Computed values

When PtPdGeSi in P21/m is calculated with PET-MAD-S 1.6 (machine-learned potential) (remark: without LO-TO splitting), the highest zone-center phonon is 350 cm⁻¹.
We ran PBE on a Sc₄InGa(112̄0) slab in P6̄m2, No. 187 (7.4 Å thick film) and found that its mean distance to the nearest neighbour is 2.931 Å, its distance between the film's outermost nuclei is 5.249 Å and its shortest distance between two atoms is 2.758 Å.
When Au₂Ag₅PdIn₂ in Pm, No. 6 is calculated with LAK, the density of states within about 0.4 eV of the Fermi level is 0.279 states/eV per atom.
When a LiTlGe(101̄0) slab in P6₃mc, No. 186 (15.6 Å thick film) is calculated with PBE, the density of states within about 0.2 eV of the Fermi level is 0.202 states/eV per atom.
We ran PBEsol on a Ni₂GeSi(010) slab in P2₁/m, No. 11 (6.7 Å thick film) and found that its work function is 4.74 eV.
We ran r2SCAN on a Bi_{Si} center in Pt₂GeSi in P2₁/m, No. 11 (sublattice concentration 1/8) (remark: doubtful: it includes the strain energy of another functional's geometry) and found that its substitution energy is 2.15 eV.
When Cr₄GaAlC₂ in P6̄m2, No. 187 is calculated with revPBE, the density of states within about 0.4 eV of the Fermi level is 0.858 states/eV per atom.
We ran MACE-MPA-0+D3(BJ) (machine-learned potential) on Sn₃ZnO₄ in Pmm2, No. 25 (remark: without LO-TO splitting) and found that its highest zone-center phonon is 529 cm⁻¹.
We ran r2SCAN on a CuAl2-type Zr₂Rh(101) slab (6.3 Å thick film) and found that its mean distance to the nearest neighbour is 2.655 Å, its distance between the film's outermost nuclei is 4.669 Å and its shortest distance between two atoms is 2.616 Å.
When an atomically thin sheet of MnSb₂F₁₂ is calculated with HSE06, the ionization energy is 10.16 eV.
We ran PBE+D3(BJ) on Ga₂TeSe in P6̄m2, No. 187 and found that its formation energy is -0.41 eV per atom.
We ran PBEsol+U on the (110) surface of anatase TiO2 in I41/amd (5.3 Å film) and found that its surface energy is 1.26 J/m². In the lab, TiO2 (anatase, I41/amd) shows a mean surface energy of 0.7 J/m².
When a neutral Zr vacancy in ZrO2 in P42/nmc (24-atom cell, Zr-rich) is calculated with PET-OMat-S+D3(BJ) (machine-learned potential), the formation energy is 16.65 eV.
When a neutral Ru_{Ga} center in Ru₃Ga in P6₃/mmc, No. 194 (24-atom simulation cell, Ga-rich chemical potentials) is calculated with PBEsol, the formation energy is -0.55 eV.
We ran PBE on Si and found that its volume is 20.5 Å³ per atom. As measured, it has a volume of 20.02 Å³/atom (300 K, diffraction).
We ran LDA on a neutral Ga_{Zn} center in spinel ZnGa₂O₄ in Fd3̄m, No. 227 (28-atom cell, chemical potentials of the pure elements) (remark: doubtful: it includes the strain energy of another functional's geometry) and found that its formation energy is 0.95 eV.
We ran revPBE on a hexagonal close-packed Pd(101̄0) slab (9.4 Å thick film) (remark: doubtful: it includes the strain energy of another functional's geometry) and found that its surface energy is 1.19 J/m². Experiment gives Pd (fcc, Fm-3m) a mean surface energy of 2.1 J/m².
We ran PET-OMAD-S (machine-learned potential) on a neutral Cᵢ center in TiVC₂ in R3̄m, No. 166 (28-atom cell, chemical potentials of the pure elements) and found that its formation energy is 2.92 eV.
We ran WC on a neutral Hfᵢ center in Hf₂Zr₂CN₂ in R3m, No. 160 (28-atom cell, chemical potentials of the pure elements) (remark: doubtful: it includes the strain energy of another functional's geometry) and found that its formation energy is 6.94 eV.
We ran HSE06@PBE on a Ca₃SSe₂(112̄0) slab in P6̄m2, No. 187 (10.2 Å thick film) and found that its ionization energy is 5.24 eV.
When Ni₂Au₂In₃Sn₃ in P3m1, No. 156 is calculated with MACE-MPA-0 (machine-learned potential), the formation energy is -0.18 eV per atom.
We ran PBEsol on Ce substituting for Si (site 2 of 2) in GeSi2N4 in Cc (1 in 8) and found that its lattice constant a is 6.630 Å, its lattice constant b is 9.490 Å, its lattice constant c is 5.812 Å, its mean distance from the doped site to its 4 nearest neighbours is 2.196 Å and its change in volume per atom is 5.967 %.
When an YNbO₄(001) slab in P2/c, No. 13 (10.5 Å thick film) is calculated with MACE-MPA-0+D3(BJ) (machine-learned potential), the surface energy is 1.15 J/m².
We ran PBEsol on a FeCo(112̄0) slab in P6̄m2, No. 187 (4.8 Å thick film) (remark: doubtful) and found that its mean distance to the nearest neighbour is 2.306 Å, its distance between the film's outermost nuclei is 3.489 Å and its shortest distance between two atoms is 2.293 Å.